First-principles data

With DFT-HSE06, we obtain for RbSb3O4Cl2 (space group Amm2) a calculated bandgap of 3.01 eV. Calculations on BiVO4 (space group P4/nbm) with DFT-r2SCAN yield an atomic volume of 12.6 Å3/atom. In experiments on BiVO4 (Pbcn), the volume is 13.44 Å³/atom (diffraction). With DFT-r2SCAN, we obtain for Li5GaSn2 (space group I-42d) a calculated density of 4.01 g cm⁻³, a cohesive energy per atom of 2.55 eV/atom and a total DOS at the Fermi energy of 0.054 per eV per atom. Calculations on PbHfO3 (space group R-3c) with r²SCAN+rVV10 yield an atomic volume of 13.8 Å3/atom. When PbHfO3 (Pbam) is measured, the volume is 14.10 Å³/atom (100 K, diffraction). Calculations on YOTeBr (space group P4/nmm) with r²SCAN+rVV10 yield a calculated density of 5.37 g cm⁻³, a formation energy with respect to competing phases of 53 meV per atom, a cohesive energy per atom of 5.19 eV/atom and a total DOS at the Fermi energy of 0.10 per eV per atom. With DFT-r2SCAN, we obtain for Na3AsS4 (space group Pmn21) an atomic volume of 23.9 Å3/atom. Calculations on SrBeSi (space group P63/mmc) with DFT-r2SCAN yield a calculated bandgap of 0.00 eV. With DFT-HSE06, we obtain for Ba2Mg2GeN4 (space group Ibam) a calculated bandgap of 2.90 eV. Calculations on Ca2AgCl5 (space group Cm) with r²SCAN+rVV10 yield a net magnetization of 0.00 Bohr magnetons per atom. With r²SCAN, of the electrons alone, at long wavelengths, we obtain for KB2F7 (space group C2) an index of refraction (n) of 1.304 and a birefringence Δn of 0.018. Calculations on W3MoSe4S4 (space group P-6m2) with r²SCAN+D4 yield a calculated bandgap of 0.87 eV. With r²SCAN+rVV10, we obtain for Ti3TlN (space group Pm-3m) a calculated density of 8.15 g cm⁻³, a cohesive energy per atom of 5.29 eV/atom and a total DOS at the Fermi energy of 0.455 per eV per atom. With DFT-r2SCAN, we obtain for ζ-Nb4C3 a width of the energy window where the principal components of Re ε differ in sign of 0.00 eV, a chroma in the L*a*b* color space of 3, a L* value of 79, a redness (a*) of -1, a CIELAB yellow-blue coordinate b* of 2 and a minimum ħω_p over polarizations of 2.64 eV. Calculations on ZnAl (space group P4/nmm) with DFT-r2SCAN yield a calculated density of 5.06 g cm⁻³, a formation energy with respect to competing phases of 22 meV per atom, a cohesive energy per atom of 2.51 eV/atom and a total DOS at the Fermi energy of 0.27 per eV per atom. Calculations on MgHgAsO4 (space group P-1) with r²SCAN+rVV10 yield a heat of formation of -1.73 eV/atom. Calculations on Ru2Os4B7H (space group P63/mmc) with DFT-PBEsol yield a calculated density of 13.26 g cm⁻³ and a total DOS at the Fermi energy of 0.30 per eV per atom.